Simulation summary

Formula & Symmetry & Case & Method & V/N [Å³ per atom] & expt. \\
\hline
Pd$_{3}$Na$_{2}$Se$_{4}$ & #69 & - & r2SCAN & 23.0 & - \\
MoSi$_{2}$C$_{3}$ & #186 & - & optB88-vdW & 11.3 & - \\
gadolinium orthovanadate & #125 & -1% uniaxial strain along [110] & PBEsol & 11.8 & unstrained GdVO4 (I41/amd): volume 13.63 Å³/atom (diffraction) \\
ordered In$_{0.5}$Al$_{0.5}$N & #166 & at 10 GPa & PBEsol & 10.0 & - \\